Calculated properties

[r2SCAN+U+rVV10] cesium cobalt chloride CsCo2Cl6 (#12): V/N = 25.9 Å³ per atom
[r2SCAN meta-GGA] Hf5TiN6 (C2/m): V/N = 11.3 Å³ per atom
[r2SCAN+rVV10] C38H30Ge2O2Pt (#2): V/N = 10.4 Å³ per atom
[r2SCAN+U] Ag3Br6I2U (#12): V/N = 33.5 Å³ per atom
[r2SCAN meta-GGA] strontium magnesium gold silicide SrMgAuSi2 (#119): V/N = 20.5 Å³ per atom
[r2SCAN+U] lithium manganese oxide Li12Mn2O9 (#1): V/N = 9.7 Å³ per atom
[r2SCAN meta-GGA] lanthanum cobalt silver nitride La6CoAg2N (#14): V/N = 27.8 Å³ per atom
[r2SCAN meta-GGA] SrIrGa3 intermetallic (#107): V/N = 20.3 Å³ per atom
[r2SCAN+rVV10] Br7Nb3Po (#156): V/N = 28.0 Å³ per atom
[r2SCAN+rVV10] C15H15NO5 (#2): V/N = 8.6 Å³ per atom
[r2SCAN+rVV10] C12H21F2NO3S (#4): V/N = 8.9 Å³ per atom
[r2SCAN meta-GGA] calcium palladium silicide Ca3Pd20Si6 (#225): V/N = 15.8 Å³ per atom
[r2SCAN meta-GGA] cesium potassium mercury fluoride CsK2HgF6 (#14): V/N = 20.3 Å³ per atom
[r2SCAN meta-GGA] MnInZrSe3 (Cmcm): V/N = 24.2 Å³ per atom
[r2SCAN meta-GGA] NbVW14 intermetallic (#65): V/N = 15.8 Å³ per atom
[r2SCAN meta-GGA] LaCoGa intermetallic (#62): V/N = 20.1 Å³ per atom
[r2SCAN meta-GGA] MgCuAl2 intermetallic (#63): V/N = 16.2 Å³ per atom [experiment: volume 16.55 Å³/atom (diffraction)]
[r2SCAN+rVV10] barium indium tin sulfide Ba2InSnS5 (#36): V/N = 26.4 Å³ per atom
[r2SCAN meta-GGA] CaMg2Pd2 intermetallic (#127): V/N = 19.1 Å³ per atom
[r2SCAN meta-GGA] V4NiRu5 (P4/mmm): V/N = 13.1 Å³ per atom
[r2SCAN+U] silver lead plutonium bromide Ag2PbPuBr8 (#2): V/N = 33.5 Å³ per atom
[r2SCAN+U] titanium vanadium oxide TiVO4 (#6): V/N = 11.3 Å³ per atom
[r2SCAN meta-GGA] Hf3Cu5 intermetallic (#123): V/N = 15.3 Å³ per atom
[r2SCAN meta-GGA] K4MgPu3O12 (Im-3m): V/N = 14.7 Å³ per atom
[r2SCAN+rVV10] thallium calcium bromide Tl5Ca3Br12 (#189): V/N = 32.2 Å³ per atom
[r2SCAN meta-GGA] LaPt2Al4 intermetallic (#62): V/N = 18.7 Å³ per atom
[r2SCAN meta-GGA] ordered Mg1.5Zn1.5In4 (#71): V/N = 22.8 Å³ per atom
[r2SCAN+U] KSrNpO4 (I4mm): V/N = 17.4 Å³ per atom
[r2SCAN meta-GGA] F5OPbV (#57): V/N = 13.9 Å³ per atom
[r2SCAN meta-GGA] barium cerium zinc silicide BaCeZn2Si2 (#164): V/N = 24.1 Å³ per atom
[r2SCAN meta-GGA] Pt9In2Bi intermetallic (#123): V/N = 16.6 Å³ per atom
[r2SCAN+rVV10] Fr2CaCl4 (I4/mmm): V/N = 35.8 Å³ per atom